Simulation summary

| Compound | Symmetry | Case | Method | Remark | Result | experiment |
|---|---|---|---|---|---|---|
| (0001) rhombohedral MnW3 surface | R-3m, no. 166 | film 4.5 angstroms in thickness | DFT (LDA) | - | work function 4.3 eV | - |
| (100) monoclinic SiO2 surface | P2_1, no. 4 | film 13.0 angstroms in thickness | DFT (r2SCAN) | - | calculated direct band gap 2.625 eV | bulk SiO2 (P42/mnm): optical gap 8.75 eV (single crystal, 290 K, optical absorption threshold) |
| MgZn4SSe4 | R3m | (11-20) surface, 6.0 Å film | DFT (PBEsol) | - | ionisation energy 5.8 eV | - |
| orthorhombic FeNi | Pmma, no. 51 | - | EAM (force field) | doubtful | mean atomic volume 11 Å³ per atom | FeNi (P4/mmm): volume 11.49 Å³/atom (diffraction) |